Formula & Space group & Case & Method & Remark & Result & experimental value \\
\hline
hafnium titanium niobium nitride (HfTiNbN$_3$) & I4mm & - & PBE & - & average DOS within approximately ±0.4 eV of the Fermi level 0.405 states/eV per atom & - \\
magnesium zinc oxide (MgZnO$_2$) & P$\bar{4}$m2 & +2% biaxial strain in the (001) plane & PBE & - & strain energy per atom 2.872 meV per atom; mean in-plane stress σ$_∥$ (positive = tensile) 1.812 GPa & - \\
BaSnZr2O6 & P4/mmm & - & PBEsol & - & E$_{form}$ -2.90 eV per atom & - \\
SrIrCd$_4$ intermetallic & Pmma & -1.5% biaxial strain in the (001) plane & PBEsol & - & average DOS within approximately ±0.4 eV of the Fermi level 0.439 states/eV per atom; strain energy per atom 2.949 meV per atom; mean in-plane stress σ$_∥$ (positive = tensile) -1.328 GPa & - \\
MnSeO4 & Pnma & - & r²SCAN & - & max. atomic spin moment m$_s$ 4.560 μB & ordered moment 4.95 μB (β, ZnSO4 type, for Mn, 5 K, neutron diffraction) \\
tantalum manganese aluminum arsenide (TaMn$_6$Al$_3$As$_3$) & P$\bar{6}$m2 & -2.4% biaxial strain in the (0001) plane & PBEsol & - & computed band gap E$_g$ 0.00 eV & - \\
alpha-Ta$_2$C & - & - & PBEsol & - & lowest optical-branch frequency at the BZ center (negative for an imaginary mode) 128.3 cm^-1 & - \\
lanthanum silver tin oxide (LaAgSn$_2$O$_6$) & P4/mmm & at 8 GPa & PBE & - & unit-cell parameter a 3.988 Å; c lattice constant 8.179 Å; ρ 7.405 g/cm3; avg. NN distance r$_{NN}$ 2.165 Å & - \\
CsGeCl$_3$ & R3m & - & PBEsol & doubtful & speed of sound (longitudinal, polycrystalline) 2.783 km s⁻¹; transverse acoustic velocity v$_T$ in polycrystalline form 1.716 km s⁻¹; elastic Debye temperature θ$_D$ 182.4 K & - \\
palladium gold nickel germanide (Pd$_2$AuNiGe$_2$) & P$\bar{6}$m2 & - & optB86b-vdW & - & average DOS within approximately ±0.2 eV of the Fermi level 0.531 states/eV per atom & - \\
hafnium tin sulfide (HfSnS$_4$) & Pc & - & PBEsol & - & V/N 20.3 A^3/atom & - \\
TaW2MoS8 & Pmm2 & +2.4% uniaxial strain along [100] & GFN1-xTB (tight binding) & - & V/N 17.2 A^3/atom & - \\
Ru$_2$IrNi intermetallic & P$\bar{6}$m2 & - & PBEsol & - & lowest optical-branch frequency at the BZ center (negative for an imaginary mode) 128.9 cm^-1 & - \\
monoclinic TiMoHf$_{2}$O$_{8}$ & Pm & - & PBEsol & not the ground state & E$_{form}$ -2.93 eV per atom & - \\
titanium sulfide (TiS$_2$) & P$\bar{3}$m1 & +1.2% biaxial strain in the (0001) plane & LDA & doubtful & average DOS within approximately ±0.2 eV of the Fermi level 0.197 states/eV per atom & - \\
lanthanum yttrium tantalum oxide (LaYTa$_2$O$_8$) & C2 & - & PBEsol & - & transverse acoustic velocity v$_T$ in polycrystalline form 2.970 km s⁻¹; elastic Debye temperature θ$_D$ 422.5 K & - \\
HfTi6C7 & R-3m & at 12 GPa & GFN1-xTB (tight binding) & - & V/N 9.7 A^3/atom & - \\
cubic BaTiO3 & Pm-3m & - & HSE06 & - & computed smallest direct gap 3.302 eV & band gap 3.41 eV (thermal gap from high-temperature equilibrium conductivity (above 600 C), conductivity minimum vs PO2) \\
sinoite (Si$_2$N$_2$O) & - & +1.2% uniaxial strain along [100] & LDA & - & lowest optical-branch frequency at the BZ center (negative for an imaginary mode) 179.3 cm^-1; relative permittivity ε$_r$ (electronic contribution, averaged over directions) 3.370; long-wavelength index of refraction (isotropic average) 1.836 & unstrained Si2N2O (sinoite, Cmc21): refractive index 1.855 (at 589 nm, middle principal value) \\
tetragonal HgSnPb$_{2}$Te$_{4}$ & I4/mmm & - & PBEsol & doubtful & average DOS within approximately ±0.4 eV of the Fermi level 0.281 states/eV per atom & - \\
tin carbide (Sn$_7$C) & P$\bar{4}$3m & -4.5% biaxial strain in the (001) plane, other dimensions held & PBE & - & average DOS within approximately ±0.2 eV of the Fermi level 0.304 states/eV per atom; strain energy per atom 41.65 meV per atom; mean in-plane stress σ$_∥$ (positive = tensile) -5.391 GPa & - \\
Ga7AlN3As5 & Cm & - & MACE-MPA-0 (machine-learned potential) & - & G$_{VRH}$ 32.18 GPa; VRH-averaged elastic modulus E 83.75 GPa & - \\
niobium zirconium vanadium silicide (NbZrV$_2$Si$_4$) & Pmm2 & at 12 GPa & r²SCAN & - & average DOS within approximately ±0.2 eV of the Fermi level 0.596 states/eV per atom & - \\
SrCaTi2O6 & Fm-3m & - & PBE & - & computed smallest direct gap 1.913 eV & - \\
MgCd3S4 & R3m & - & PBE & - & m$_e$* 0.17 m_0 & - \\
wurtzite AlN & - & -1% uniaxial strain along [0001] & MEAM (force field) & without LO-TO splitting & highest optical phonon frequency at Γ 801 cm^-1 & AlN (F-43m): highest zone-centre phonon 646 cm⁻¹ (film, infrared spectroscopic ellipsometry) \\
Y$_2$CoIn$_8$ intermetallic & P4/mmm & - & PBE & - & V/N 23.5 A^3/atom & - \\
AgCuAl$_3$ intermetallic & Cm & +2.4% uniaxial strain along [100] & LDA & - & V/N 14.8 A^3/atom & - \\
indium gallium sulfide (In$_3$GaS$_4$) & - & two-dimensional (2D) nanosheet, -0.5% biaxial strain in its plane & PBE+D3 & - & m$_e$* 0.26 m_0 & - \\
Fe & Fm$\bar{3}$m & - & r²SCAN & doubtful & average DOS within approximately ±0.2 eV of the Fermi level 1.590 states/eV per atom; ⟨v$_F$⟩ 3.802 10⁵ m/s; G$_{VRH}$ 187.3 GPa; VRH-averaged elastic modulus E 468.9 GPa; second-order elastic constant C$_{11}$ 458.0 GPa; second-order elastic constant C$_{12}$ 243.7 GPa & Fe (Im-3m): shear modulus 81.4 GPa (polycrystal, 293 K, soft), Young's modulus 210 GPa (99% Fe) \\
CsCl-type RhAl & - & at 2.5 GPa & PBEsol & - & average DOS within approximately ±0.2 eV of the Fermi level 0.259 states/eV per atom; ⟨v$_F$⟩ 5.837 10⁵ m/s; T$_m$ 2780 K & RhAl (Pm-3m) at ambient pressure: melting point 2333 K (phase-diagram study by thermal analysis) \\
barium calcium palladium phosphide (BaCaPd$_4$P$_4$) & I4/mmm & - & LDA & - & average DOS within approximately ±0.2 eV of the Fermi level 0.335 states/eV per atom & - \\